First-principles data

* chalcopyrite copper indium ditelluride: r2SCAN+rVV10 calculated E_gap 0.46 eV; vs experiment: band gap 0.95 eV
* Ag16Cu8AuO4(PO4)7 in P1: HSE06 hybrid DFT calculated E_gap 0.51 eV
* strontium palladium phosphide SrPd3P2 in C2/m: r2SCAN meta-GGA incompressibility 116 GPa
* neptunium copper germanide NpCuGe in P6_3/mmc: r2SCAN meta-GGA crystal density 10.32 g/cc, decomposition energy ΔEd (compound minus competing phases) -59 meV per atom, cohesive energy 4.59 eV per atom, density of states at the Fermi level 0.28 per eV per atom
* Cu2ZnGeSeS3 in Cm: r2SCAN meta-GGA crystal density 4.74 g/cc, decomposition energy ΔEd (compound minus competing phases) 11 meV per atom, cohesive energy 3.58 eV per atom
* scandium cobalt carbide Sc3CoC4 in Immm: r2SCAN meta-GGA surface energy γ of the lowest-energy face in its most stable termination 1.96 J/m², work function of the most stable termination of the lowest-energy surface 1.99 eV
* neodymium holmium oxide Nd3HoO6 in R-3: HSE06 hybrid DFT crystal density 6.98 g/cc, decomposition energy ΔEd (compound minus competing phases) -3 meV per atom
* titanium gallium carbide Ti4GaC2 in R-3m: r2SCAN meta-GGA incompressibility 141 GPa
* barium nickel tantalum oxide Ba7NiTa16O48 in C2, non-spin-polarized: B3LYP calculated E_gap 3.86 eV
* lead zinc oxide PbZnO3 in R-3: r2SCAN+rVV10 magnetic moment 0.00 μB/atom
* yttrium silver telluride YAgTe2 in R-3m: r2SCAN+rVV10 enthalpy of formation -1.02 eV per atom
* Co7SnSi16 in Fm-3m, (111) surface, no spin: r2SCAN meta-GGA surface energy 1.18 J/m²